Computed values

Compound	Space group	Case	Theory	Remark	Result	measured
hexagonal NiS	-	-	PBEsol	-	lattice constant a 3.406 Å; unit cell dimension c 5.072 Å; ρ<sub>calc</sub> 5.915 g/cc; nearest-neighbor distance averaged over all atoms 2.340 Å; shortest bond length from S to its first coordination sphere 2.340 Å; maximum first-shell bond length around sulfur 2.340 Å	a = 3.42, c = 5.3 Å (β, B8), density = 5.5 g/cm³ (NiAs type)
wurtzite InN	-	-	PBEsol	-	G<sub>VRH</sub> 53.61 GPa; Hill Young's modulus E<sub>H</sub> 142.0 GPa; C<sub>11</sub> 213.0 GPa; C<sub>12</sub> 105.7 GPa; C<sub>13</sub> 88.27 GPa; C<sub>33</sub> 220.8 GPa	C12 = 104 GPa (wurtzite, 300 K); InN (P63mc): C11 = 225 GPa (film, grazing-incidence inelastic x-ray scattering), C13 = 108 GPa (film, grazing-incidence inelastic x-ray scattering), C33 = 265 GPa (film, grazing-incidence inelastic x-ray scattering)
cubic BAs	F-43m	-	PBEsol	-	incompressibility 141 GPa	bulk modulus = 148 GPa (cubic)
cubic BaF<sub>2</sub>	-	-	PBEsol	-	wavenumber of the lowest-lying optical phonon at the Brillouin zone centre (negative if imaginary) 183.7 cm-1; Tr(κ<sub>L</sub>)/3 at room temperature 6.729 W/(m K); orientation-averaged phonon thermal conductivity at room temperature for isotopically pure material 6.745 W/(m K)	thermal conductivity = 0.109 W/(cm K) (single crystal, 305 K)
InCl	Fm-3m, No. 225	-	r2SCAN	-	average electron effective mass 0.30 m0	-
L12 PdCu<sub>3</sub>	-	+0.8% biaxial strain parallel to (001)	MEAM (force field)	without LO-TO splitting	highest Γ-point phonon frequency 211 cm-1	-
Ca<sub>3</sub>Cd<sub>2</sub>Hg	P-3m1, No. 164	-	PET-OMAD-S (machine-learned potential)	-	formation energy from the elements -0.46 eV atom⁻¹	-
CsCl-type CsI	Pm-3m	-	AM05	-	ν<sub>VRH</sub> 0.240; v<sub>L</sub> (polycrystal) 2.185 km s⁻¹; transverse wave speed c<sub>T</sub> in a polycrystalline solid 1.277 km s⁻¹; Debye temperature Θ<sub>D</sub> from the average sound velocity 115.9 K	Poisson's ratio = 0.265 (isotropic value compiled from measured elastic data), longitudinal speed of sound = 2.225 km/s (CsCl type, 286 K, Hill average from single-crystal constants, ultrasonic pulse), transverse speed of sound = 1.276 km/s (CsCl type, 286 K, Hill average of single-crystal elastic constants, ultrasonic pulse), Debye temperature = 114 K (from elastic constants)
MoTaC<sub>2</sub>	R3m, No. 160	-	PBEsol	-	C<sub>13</sub> 207.8 GPa; C<sub>33</sub> 301.3 GPa; C<sub>44</sub> 51.75 GPa; unscreened plasma energy averaged over polarisation directions 4.657 eV; ab-plane unscreened plasma frequency 4.562 eV; intraband plasma energy for polarisation parallel to the c axis 4.841 eV	-
Ni<sub>2</sub>AgIn	Fm-3m, No. 225	-	r2SCAN	-	density of states N(E) averaged over approximately E<sub>F</sub> ± 0.2 eV 0.581 states/eV per atom; ⟨v<sub>F</sub>⟩ 5.510 10⁵ m/s	-
GeC	R-3m, No. 166	uniaxial strain ∥ [1-100]: +1%	PET-MAD-S 1.6 (machine-learned potential)	-	energy relative to the unstrained structure 1.348 meV atom⁻¹; σ<sub>uniaxial</sub> (tensile > 0) 3.398 GPa	-
TaAl3	P4/mmm	-	r2SCAN	-	formation energy from the elements -0.12 eV atom⁻¹	TaAl3 (I4/mmm): formation enthalpy = -26.1 kcal/mol (298 K)
γ-MoC	P-6m2, No. 187	-	r2SCAN	-	mean atomic volume 10.3 Å³ per atom	-
2H-SiC	P6<sub>3</sub>mc, No. 186	+1% biaxial strain parallel to (10-10)	PBEsol	-	G<sub>VRH</sub> 182.5 GPa; Hill Young's modulus E<sub>H</sub> 423.5 GPa; energy relative to the unstrained structure 3.399 meV atom⁻¹; mean biaxial stress (tension positive) 5.361 GPa; ν<sub>VRH</sub> 0.160	unstrained SiC (phase not stated): shear modulus = 169 GPa (296 K, listed among synthetic fibers), Young's modulus = 450 GPa (approximate); unstrained SiC (α, wurtzite, P63mc): Poisson's ratio = 0.16
antifluorite Li<sub>2</sub>Te	Fm-3m, No. 225	-	PBEsol	-	highest Γ-point phonon frequency of the simulation cell 399.1 cm-1; ν<sub>VRH</sub> 0.222; v<sub>L</sub> (polycrystal) 3.868 km s⁻¹; transverse wave speed c<sub>T</sub> in a polycrystalline solid 2.313 km s⁻¹; Debye temperature Θ<sub>D</sub> from the average sound velocity 270.6 K	-
half-Heusler ScPdSb	F-43m	-	PBEsol	-	theoretical electronic band gap 0.29 eV	band gap = 0.23 eV